crystal  symmetry  theory  result  experimental value
Nb(BO3)(TeO3)  P-1, triclinic  HSE  V/N 15.0 Å3/atom  -
RbAuBr2  I-42m, tetragonal  r2SCAN+rVV10  V/N 32.9 Å3/atom  -
Ca4TiN4  P-1, triclinic  HSE  V/N 15.6 Å3/atom  volume 15.77 Å³/atom (diffraction)
Au3Cd  I4/mmm  r²SCAN  ρ 16.19 g/cm3; crystal binding energy relative to isolated atoms 2.99 eV atom⁻¹; Fermi-level density of states 0.24 per eV per atom  -